First-principles data

Compound	Space group	Case	Functional	Result	expt.
ordered W0.5Mo0.5O2Br2	Pm, No. 6	freestanding sheet, 1-layer	rev-vdW-DF2	E_vac − E_VBM 7.0 eV	-
Ge5Si2C	P3m1, No. 156	-	PBEsol	near-Fermi-level density of states (DOS, window half-width ≈ 0.4 eV) 0.110 states/eV per atom	-
AgAl6(11-20) surface	R-3, No. 148	11.3 Å thin film	PBEsol	near-Fermi-level density of states (DOS, window half-width ≈ 0.2 eV) 0.405 states/eV per atom	-
HfS2	-	sheet	HSE06@PBE	E_vac − E_VBM 7.0 eV	-
thenardite (Na2SO4)	Fddd, No. 70	-	MACE-MPA-0 (machine-learned potential)	formation enthalpy -2.0 eV atom⁻¹	formation enthalpy = -1387 kJ/mol, or -2.054 eV/atom (thenardite)
ordered Hf0.5Zr0.5N	P4/mmm, No. 123	Pb_Zr defect, 25% Pb-doped, under +1% (001) epitaxial strain	revPBE	near-Fermi-level density of states (DOS, window half-width ≈ 0.4 eV) 0.302 states/eV per atom	-
PdAu7	Fm-3m, No. 225	-	PBEsol	mass per unit volume 18.53 g/cc; average nearest-neighbor distance 2.865 Å; unit-cell parameter a 8.104 Å; mean interatomic distance between gold and its 12 nearest neighbouring atoms 2.865 Å; mean interatomic distance between palladium and its 12 nearest neighbouring atoms 2.865 Å	-
wurtzite CdTe(10-10) surface	P6_3mc, No. 186	15.8 Å thin film	HSE06@PBE	theoretical Eg^dir 1.843 eV	CdTe (P63mc): band gap = 1.47 eV (film, UV-Vis absorption)